Computed values

compound, space group, system, measured, functional, remark, result
Zr6In2N, Fm-3m, -, -, PET-OMAD-S (machine-learned potential), -, frequency of the lowest Γ-point optical mode (negative values denote imaginary frequencies) 101.5 cm-1
In₂Al₂N₃As, Cm, -, -, hybrid DFT (HSE06), -, formation energy from the elements -0.36 eV/atom
ZnRh₂, Fd3̄m, in the MgRh₂ lattice, -, DFT (LDA), doubtful, net spin moment 0.00 Bohr magnetons per atom
HfNbW₂N₄, P3m1, -, -, hybrid DFT (HSE06), -, electronic density of states near the Fermi level (within about 0.2 eV) 0.378 states/eV per atom
Ca2AgAlTe4, I-42m, -, -, r²SCANh, -, computed energy band gap 2.52 eV
Hf₄O, Pm3̄m, -, -, DFT (LDA), -, electronic density of states near the Fermi level (within about 0.2 eV) 0.668 states/eV per atom
Ga₅Al₂P₄As₃, R3m, -, -, hybrid DFT (HSE06), -, computed smallest direct gap 2.041 eV; mh* (harmonic average over directions) 0.239 m0
CaC4S4, I41/amd, -, -, DFT (r2SCAN), -, frequency of the lowest Γ-point optical mode (negative values denote imaginary frequencies) -45.79 cm-1; direction-averaged optical dielectric constant 5.031; polarization-averaged long-wavelength refractive index 2.243
PtSBr₂, P2₁/m, -, -, DFT (LDA), -, computed energy band gap 1.18 eV
beta-NaFeO2-type ZnGeN₂, -, "(001) biaxial strain, ε = +2.25%", "unstrained ZnGeN2 (Pna21): highest zone-centre phonon = 785.9 cm⁻¹ (single crystal, polarized micro-Raman)", DFT (PBEsol), without LO-TO splitting, ω_max(Γ) 741 cm-1
Mg₂Rh₃In, Cmmm, -2.25% [100] uniaxial strain, -, DFT (r2SCAN), -, a 4.317 Å; b 13.29 Å; unit-cell edge length c 3.178 Å; density 8.601 g cm⁻³; nearest-neighbor distance averaged over all atoms 2.681 Å; smallest first-neighbour distance of rhodium 2.681 Å
InGaAl2N4, Pmm2, -, -, DFT (PBEsol), -, "frequency of the lowest Γ-point optical mode (negative values denote imaginary frequencies) 118.9 cm-1; direction-averaged lattice contribution to the thermal conductivity at room temperature 79.94 W/m·K; isotopically pure lattice thermal conductivity κ_pure at room temperature, averaged over x, y and z 81.57 W/m·K"